## rhombohedral tungsten disulfide, under uniaxial strain of +1% in the [11-20] direction
rev-vdW-DF2 results
lowest optical phonon at the zone centre (negative if imaginary): 289.2 cm⁻¹
mean lattice thermal conductivity at 300 K: 115.4 W/(m K)
lattice thermal conductivity across the c axis at 300 K: 171.5 W/(m K)
mean lattice thermal conductivity at 300 K with a single isotope of each element: 155.8 W/(m K)
measured: unstrained WS2 (P63/mmc): thermal conductivity 53 W/(m K) (bilayer), thermal conductivity 124 W/(m K) (in the basal plane, 295 K)

## In2Ag2SeS3 (space group C2), (001) in-plane biaxial strain of +0.5%
DFT-PBEsol results
energy relative to the unstrained cell: 0.236 meV/atom
mean in-plane stress, positive in tension: 0.306 GPa

## W-Ag-Pt-Ni compound WAgPtNi (space group I-4m2), fixed WRhPtNi cell
DFT (LDA) results
magnetic moment: 0.00 μB per atom

## magnesium cadmium zinc oxide (Mg2CdZnO4) (space group R-3m), pressure: 5 GPa
DFT-PBEsol results
theoretical band gap: 1.88 eV

## lanthanum chromium cobalt oxide (La2CrCoO6) (space group R-3)
DFT-r2SCAN results
formation energy: -2.82 eV per atom

## CaNiSn3 (space group I4mm)
DFT-PBEsol results
bulk modulus: 68 GPa

## Mg-Ru-Ga compound MgRuGa (space group Pmmm)
DFT-r2SCAN results
volume: 18.0 Å³ per atom

## cesium lithium antimonide (CsLi2Sb) (space group R-3m)
PET-MAD-S 1.6 (machine-learned potential) results
shear modulus (Hill average): 12.22 GPa
Young's modulus (Hill average): 29.73 GPa
elastic constant C11: 57.53 GPa
elastic constant C12: 7.58 GPa
elastic constant C13: 2.02 GPa
elastic constant C33: 29.01 GPa

## CsPdO6Br (space group P312)
DFT-HSE06 results
theoretical smallest direct gap: 3.313 eV

## gold germanide (AuGe2) (space group C2/c)
DFT-HSE06 results
density of states within about 0.2 eV of the Fermi level: 0.335 states/eV per atom

## V-Re-Mo compound V4ReMo3 (space group Fmmm)
DFT-r2SCAN results
density: 9.863 g/cm³
mean distance to the nearest neighbour: 2.607 Å
lattice constant a: 6.125 Å
lattice constant b: 8.440 Å
lattice constant c: 8.830 Å
mean distance from the Re site to its 8 nearest neighbours: 2.647 Å

## barium tin sulfide (BaSnS3) (space group R-3c)
PBEsol+D3 results
formation energy: -1.27 eV per atom